We ran DFT (r2SCAN) on Mo4N3 [Imm2] and found that its volume per atom is 11 Å³/atom.
We ran DFT (r2SCAN) on CaCoZn2Ga [P4/mmm] and found that its volume per atom is 19 Å³/atom.
When Ir1 Si2 Sr2 [No. 12] is calculated with DFT (r2SCAN), the volume per atom is 24 Å³/atom.
We ran DFT (r2SCAN) on Mo1 Ti1 Zn4 [No. 216] and found that its volume per atom is 14 Å³/atom.
When Dy1 Nd2 Se6 Tl3 [No. 12] is calculated with r²SCAN+rVV10, the volume per atom is 30 Å³/atom.
When Hf4MoZn3 [P4/mmm] is calculated with DFT (r2SCAN), the volume per atom is 18 Å³/atom.
We ran r²SCAN+U on CuCoTeO6 [Pc] and found that its volume per atom is 10 Å³/atom.
As measured, CsSnI3 (Pnma) has a volume of 43.59 Å³/atom (300 K, diffraction). We ran r²SCAN+rVV10 on cubic CsSnI3 [Pm-3m] and found that its volume per atom is 47 Å³/atom.